First-principles data

| Compound | Space group | Case | Theory | Remark | Result | experimental value |
|---|---|---|---|---|---|---|
| SnNb2Se6 | - | 2D form | DFT (PBE) | doubtful: it includes the strain energy of another functional's geometry | enthalpy of formation -0.60 eV/atom | - |
| zinc-blende InSb | F-43m | - | r2SCAN+D3(BJ) | - | polycrystalline shear modulus in the Voigt-Reuss-Hill approximation 22.91 GPa; VRH-averaged elastic modulus E 58.79 GPa; elastic stiffness coefficient c11 65.35 GPa; elastic stiffness coefficient c12 35.07 GPa; elastic stiffness coefficient c44 30.24 GPa; Poisson's ratio (Hill) 0.283 | shear modulus = 22.1 GPa (isotropic average of measured elastic constants), Young's modulus = 61.9 GPa (zincblende, isotropic polycrystal average), C11 = 67.2 GPa (zincblende, 298 K), C12 = 36.45 GPa (single crystal, 300 K), C44 = 30.2 GPa (cubic ZnS structure), Poisson's ratio = 0.298 (isotropic average of measured elastic constants) |
| moganite (silica) | - | - | DFT-LDA | - | enthalpy of formation -3.07 eV/atom | SiO2 (phase not stated): formation enthalpy = -217.7 kcal/mol, or -3.147 eV/atom (298 K, crystalline) |
| NbMoS4 | P-6m2 | +3% equibiaxial strain in (0001), other strain components zero | GFN1-xTB (tight binding) | - | density of states at the Fermi level 1.089 states/eV per atom; strain energy per atom 15.91 meV per atom; mean in-plane stress σ_∥ (positive = tensile) 4.602 GPa | - |
| WMoO6 | Amm2 | 4.5 GPa | DFT (PBE) | doubtful | harmonic average of the effective mass of holes over crystal directions 1.600 m_0 | - |
| cerium tritelluride | - | 2D form | DFT-LDA | - | workfunction 4.83 eV | - |
| Ti | P6/mmm | - | EAM (force field) | - | lowest ω_opt(Γ) (< 0 if imaginary) -91.57 1/cm | - |
| In2Ga2Al3P7 | I-4m2 | uniaxial strain ε = -2% along [001] | DFT (PBEsol) | - | ⟨ε_⊥⟩ 0.695 % | - |